DFT results

[DFT (LDA)] 4H-ZnS (P6₃mc, #186), biaxial ε∥ = -0.75%, (0001) plane: electron effective mass m* = 0.17 mₑ; vs experiment: unstrained ZnS (F-43m): electron mass 0.2 m_e (infrared cyclotron resonance in pulsed fields)
[DFT (PBEsol)] monoclinic YScTa₂O₈ (P2, #3): lattice constant a = 4.961 Å, unit-cell edge length b = 5.651 Å, c-axis lattice parameter = 5.178 Å, ρ = 7.149 g cm⁻³, mean distance to the closest neighbouring atom = 1.965 Å, conventional unit-cell parameter β = 93.42 deg
[DFT (PBE)] tetragonal K₂ZrWO₆ (P4/mmm, #123), under 3 GPa pressure: calculated band gap Eg = 0.0 eV
[DFT (PBEsol)] triclinic NaLiY₂S₄ (P1̄, #2), P1̄ ordered phase (remark: doubtful: it relaxed to a cell whose proportions differ from the given one's by over 8%): directional harmonic mean hole mass ⟨1/mh*⟩⁻¹ = 0.582 mₑ, relative energy vs. C2/m ordering = 21.99 meV per atom
[DFT (LDA)] tetragonal KNbO₃ (P4mm, #99), biaxial ε∥ = +1.5%, (001) plane: relative change in the (001) interplanar spacing = -1.044 %
[DFT (PBEsol)] InGa₅Te₅Se, 2D sheet, isotropic in-plane strain of +2.25% (remark: doubtful): electron affinity (EA) = 4.0 eV
[WC] bunsenite (NiO), biaxial ε∥ = +1.2%, (001) plane (remark: not the ground state; doubtful): magnetic moment per atom = 0.8 μB/atom
[HSE06@PBE] GeSi2N4 (P21/m), +2% biaxial strain in the (001) plane, other dimensions held: calculated band gap Eg = 4.5 eV
[DFT (PBE)] trigonal CdMgTe₂ (P3m1, #156): ρ = 4.600 g cm⁻³, mean distance to the closest neighbouring atom = 2.833 Å, lattice constant a = 4.643 Å, c-axis lattice parameter = 7.577 Å, mean distance d_avg of the 4 nearest atoms from the Mg site = 2.824 Å
[rev-vdW-DF2] trigonal TaWSe₂Te₂ (P3m1, #156), biaxial ε∥ = +3%, (0001) plane (remark: doubtful): E_strained − E_unstrained = 20.91 meV per atom
[MACE-MPA-0 (machine-learned potential)] cubic Sr₂ZrSnO₆ (Fm3̄m, #225): polycrystalline longitudinal elastic wave velocity vl = 6.841 km s⁻¹, vt (polycrystal) = 3.910 km s⁻¹, Debye temperature ΘD from the average sound velocity = 533.4 K
[DFT (PBEsol)] orthorhombic NiAl (Cmcm, #63): ρ = 5.813 g cm⁻³, mean distance to the closest neighbouring atom = 2.371 Å, lattice constant a = 2.639 Å, unit-cell edge length b = 9.205 Å, c-axis lattice parameter = 4.030 Å, mean distance d_avg of the 2 nearest atoms from the Al site = 2.424 Å; vs experiment: NiAl (Pm-3m): density 5.86 g/cm³
[DFT (PBE)] cubic Cu₂AuSn (Fm3̄m, #225): ρ = 11.21 g cm⁻³, mean distance to the closest neighbouring atom = 2.772 Å, lattice constant a = 6.402 Å, mean distance d_avg of the 8 nearest atoms from the Cu site = 2.772 Å
[MS2] cubic PbTiO3 (Pm-3m), started as Pmmm: enthalpy of formation = -2.5 eV per atom; vs experiment: PbTiO3 (macedonite, P4mm): formation enthalpy -1198.7 kJ/mol (298.15 K)
[DFT (PBE)] orthorhombic LaTaSe₄ (Cmc2₁, #36): enthalpy of formation = -1.1 eV per atom
[PET-OMAD-S (machine-learned potential)] trigonal YSc₅N₆ (P3̄m1, #164), biaxial ε∥ = +2.4%, (0001) plane: atomic volume = 12 Å3/atom
[DFT (LDA)] cubic Fe (Fm3̄m, #225) (remark: doubtful): magnetic moment per atom = 0.0 μB/atom; vs experiment: Fe (Im-3m): saturation moment per atom 2.216 μB (extrapolated to 0 K)
[DFT (PBE)] Heusler FeCo₂Ge, under 2.5 GPa pressure: atomic volume = 12 Å3/atom
[DFT (PBEsol)] trigonal NbSiC₂ (P3m1, #156), +1.5% [11̄00] uniaxial strain, lateral dimensions fixed: DOS within ~0.2 eV of EF = 0.230 states/eV per atom, E_strained − E_unstrained = 2.824 meV per atom, uniaxial stress (+ tensile, − compressive) = 5.099 GPa
[GW (G0W0 from PBE)] tetragonal MgTiO₃ (P4mm, #99), under 5 GPa pressure: calculated band gap Eg = 4.3 eV; vs experiment: MgTiO3 (R-3) at ambient pressure: band gap 3.7 eV (298 K)
[rev-vdW-DF2] trigonal SnReSe₄ (P3m1, #156), under 0.5 GPa pressure: lattice constant a = 3.683 Å, c-axis lattice parameter = 11.85 Å, ρ = 7.407 g cm⁻³, mean distance to the closest neighbouring atom = 2.628 Å
[DFT (LDA)] tetragonal Ta₂TiC₃ (I4/mmm, #139): calculated band gap Eg = 0.0 eV
[DFT (LDA)] cubic NaBaZrBiO₆ (F4̄3m, #216) (remark: doubtful): directional harmonic mean hole mass ⟨1/mh*⟩⁻¹ = 1.383 mₑ
[DFT (PBEsol)] B1 ScN, biaxial ε∥ = -2%, (001) plane: ρ = 4.535 g cm⁻³, mean distance to the closest neighbouring atom = 2.188 Å, minimum first-shell distance around N = 2.188 Å, distance from N to its farthest first-shell neighbor = 2.255 Å, relative change in the (001) interplanar spacing = 1.023 %; vs experiment: unstrained ScN (Fm-3m): density 4.2 g/cm³
[HSE06@PBE] tetragonal Sr₂HfSnO₆ (P4/mmm, #123), under 1.5 GPa pressure: calculated minimum direct band gap = 4.553 eV
[DFT (PBEsol)] Mn2As (P4/nmm), spins ferromagnetic: atomic volume = 13 Å3/atom; vs experiment: Mn2As (P4/nmm): volume 14.86 Å³/atom (diffraction)
[SCAN] NiSb2 (Pnnm), +2.4% biaxial strain in the (001) plane, other dimensions held: DOS within ~0.2 eV of EF = 0.447 states/eV per atom
[DFT (PBE)] CdZnTe2 (P3m1), +1.5% biaxial strain in the (0001) plane: directional harmonic mean hole mass ⟨1/mh*⟩⁻¹ = 0.163 mₑ, E_strained − E_unstrained = 2.961 meV per atom, average in-plane stress (tensile positive) = 1.052 GPa
[PBE+SOC] WTe₂, 2D sheet: electron effective mass m* = 0.36 mₑ
[DFT (LDA)] GeSiC2 (P3m1), +3.6% biaxial strain in the (11-20) plane: E_strained − E_unstrained = 43.84 meV per atom, average in-plane stress (tensile positive) = 16.91 GPa
[DFT (r2SCAN)] gamma-CuBr, biaxial ε∥ = -1%, (111) plane (remark: without LO-TO splitting): highest-frequency Γ mode without LO–TO splitting = 139 cm⁻¹; vs experiment: unstrained CuBr (F-43m): highest zone-centre phonon 135 cm⁻¹ (77 K, inelastic neutron scattering)
[rSCAN] trigonal Hg₂Zn₂SeSTe₂ (P3m1, #156): enthalpy of formation = -0.4 eV per atom